First-principles data

compound	space group	case	method	remark	calculated band gap [eV]	experimental value
Ga5As2Sb3	Imm2	-	DFT-HSE06	-	0.61	-
monoclinic La3Te2S	C2/m	-	DFT-HSE06	-	0.00	-
rhombohedral SrSiF6	R-3	-	DFT-HSE06	-	9.91	-
bromellite (BeO)	-	+2% [1-100] uniaxial strain, lateral dimensions fixed	evGW0@r2SCAN	-	10.94	unstrained BeO (P63mc): band gap 10.6 eV
SrPtSb2	Cmmm	-	HISS	-	0.00	-
trigonal CaMg5As4	P-3m1	(10-10) plane strained biaxially by -4.5%, remaining dimensions unchanged	DFT-HSE06	-	1.39	-
brownmillerite-type Sr2In2O5	-	-	DFT-r2SCAN	-	1.47	-
trigonal InAl3P3Bi	P3m1	-	DFT-HSE06	-	0.33	-
tetragonal TaAgGa	P4/nmm	lattice fixed to that of VAgGa	DFT-PBEsol	-	0.00	-
tetragonal AcSeBr	P4/nmm	-	HSE12s	-	3.48	-
orthorhombic Al4As3Bi	Amm2	-	DFT-HSE06	-	0.87	-
orthorhombic Sr2MnO3	Immm	uniaxially strained by -0.5% along [010]	DFT (LDA)	-	0.00	-
chalcopyrite CuBS2	-	-	vdW-DF2	-	2.05	band gap 3.61 eV (powder, UV-Vis diffuse reflectance)
AlAs	-	(111) plane strained biaxially by -1%	DFT-HSE06	-	2.15	unstrained AlAs (F-43m): band gap 2.17 eV (300 K)
rhombohedral Rb4AgH5	R-3m	-	GW (G0W0 from r2SCAN)	-	2.56	-
tetragonal ordered Cd0.25Mg0.75O	P-4m2	-	evGW0@PBEsol	-	3.62	-
tetragonal CdSiN2	I-42d	(001) plane strained biaxially by -1.2%	DD-RSH-CAM	-	3.54	-
cubic Rb2NaAsF6	Fm-3m	-	evGW0@r2SCAN	-	7.80	-
trigonal ReFeNi	P3m1	-	DFT-HSE06	not the ground state	0.00	-
tellurobismuthite (Bi2Te3)	-	uniaxially strained by -1.5% along [11-20]	RS-DDH	-	0.68	unstrained Bi2Te3 (rhombohedral tetradymite, R-3m): band gap 0.17 eV
tetragonal ordered Sc0.5Al0.5N	P4/mmm	P = 2 GPa	DD-PBE0	-	1.36	-
tetragonal Ba3STe2	I4/mmm	-	PBEsol+D3(BJ)	-	1.23	-
monoclinic Ti4AlSn	C2/m	-	DFT-HSE06	-	0.00	-
Mg2As2S4BrCl	Cm	on the lattice of Mg2Sb2S4BrCl	vdW-DF3-opt1	-	1.32	-